Calculated properties

Calculations on Ti$_5$Ir$_3$ (space group No. 229) with HSE06 yield a density of states within about 0.2 eV of the Fermi level of 0.674 states/eV per atom, a shear modulus (Hill average) of 73.15 GPa, a Young's modulus (Hill average) of 197.5 GPa, an elastic constant C11 of 298.3 GPa, an elastic constant C12 of 179.8 GPa and an elastic constant C44 of 84.26 GPa. With PBEsol, we obtain for BaAg$_2$GeSe$_3$S (space group No. 8) (+1.5% (010) biaxial strain) a density of states within about 0.2 eV of the Fermi level of 0.010 states/eV per atom, an energy relative to the unstrained cell of 2.320 meV/atom and a mean in-plane stress, positive in tension of 1.014 GPa. Calculations on L12-ordered CoPt$_3$ (ε_[001] = -0.5%, uniaxial) with PBEsol yield a density of states within about 0.2 eV of the Fermi level of 1.367 states/eV per atom, a mean Fermi velocity of 3.370 10⁵ m/s, a spin polarisation near the Fermi level of -39.83 %, a largest spin moment on one atom of 1.901 μB, a magnetocrystalline anisotropy (positive for an easy axis) of -0.029 meV/atom and a magnetocrystalline anisotropy per volume (positive for an easy axis) of -0.333 MJ/m³. In experiments on CoPt3 (phase not stated), the magnetic anisotropy constant is 0.38 MJ/m³ (uniaxial perpendicular Ku, polycrystalline MBE film grown on silica at 300 C). In experiments on unstrained CoPt3 (Pm-3m), the ordered moment is 1.64 μB (for Co, polarized neutron diffraction). With LDA, we obtain for FeCoPtPd (space group No. 47) a density of states within about 0.2 eV of the Fermi level of 0.803 states/eV per atom, a mean Fermi velocity of 3.345 10⁵ m/s, a spin polarisation near the Fermi level of -51.39 %, a largest spin moment on one atom of 2.879 μB, a magnetocrystalline anisotropy (positive for an easy axis) of 0.399 meV/atom and a magnetocrystalline anisotropy per volume (positive for an easy axis) of 4.903 MJ/m³. With LDA, we obtain for Mo$_4$AuGeC$_2$ (space group No. 187) a density of states within about 0.2 eV of the Fermi level of 0.563 states/eV per atom. Calculations on Pt$_3$Ni (space group No. 123) (ε_[001] = +0.8%, uniaxial) with PBEsol+SOC yield a density of states within about 0.2 eV of the Fermi level of 1.538 states/eV per atom, a largest spin moment on one atom of 0.616 μB and a largest orbital moment on one atom, in size of 0.045 μB. With PBEsol+SOC, we obtain for plutonium monoantimonide (PuSb) (space group No. 194) a density of states within about 0.2 eV of the Fermi level of 3.149 states/eV per atom, a largest spin moment on one atom of 4.686 μB, a largest orbital moment on one atom, in size of 2.942 μB and an energy relative to the Pm-3m structure of 96.42 meV/atom. When PuSb (Fm-3m) is measured, the ordered moment is 0.75 μB (single crystal, for Pu, neutron diffraction). With AM05, we obtain for Co3GeSi (space group Cmcm) (-0.8% biaxial strain in the (001) plane) a density of states within about 0.2 eV of the Fermi level of 0.612 states/eV per atom, a spin polarisation near the Fermi level of -13.74 % and a largest spin moment on one atom of 0.592 μB. With PBEsol, we obtain for TiNbInC (space group P-3m1) (on the lattice of HfNbInC) a density of states within about 0.2 eV of the Fermi level of 0.359 states/eV per atom, a shear modulus (Hill average) of 86.09 GPa, a Young's modulus (Hill average) of 202.2 GPa, an elastic constant C11 of 237.3 GPa, an elastic constant C12 of 43.73 GPa and an elastic constant C13 of 44.63 GPa. Calculations on Ti$_4$Au$_3$ (space group No. 139) with PBEsol yield a density of states within about 0.2 eV of the Fermi level of 0.783 states/eV per atom. With PBEsol, we obtain for ordered PtSi$_{0.25}$Ge$_{0.75}$ (space group No. 6) a density of states within about 0.2 eV of the Fermi level of 0.242 states/eV per atom. With MGGAC, we obtain for MoPt$_2$Te$_6$ (space group No. 12) a density of states within about 0.2 eV of the Fermi level of 0.240 states/eV per atom, a spin polarisation near the Fermi level of 27.56 % and a largest spin moment on one atom of 2.332 μB. Calculations on Nb2MoPt (space group P4/mmm) with WC yield a density of states within about 0.2 eV of the Fermi level of 0.923 states/eV per atom and a mean Fermi velocity of 3.840 10⁵ m/s. With HSE06, we obtain for Mo4WAl (space group C2/m) a density of states within about 0.2 eV of the Fermi level of 0.379 states/eV per atom. Calculations on Ga3SbN2As2 (space group Pm) with HSE06 yield a density of states within about 0.2 eV of the Fermi level of 0.014 states/eV per atom. Calculations on Sr$_2$Cu$_3$O$_5$ (space group No. 65) (ε_[100] = +1.6%, uniaxial) with r²SCAN+SOC yield a density of states within about 0.2 eV of the Fermi level of 0.316 states/eV per atom, an energy relative to the unstrained cell of 1.964 meV/atom and a uniaxial stress, positive in tension of 2.945 GPa.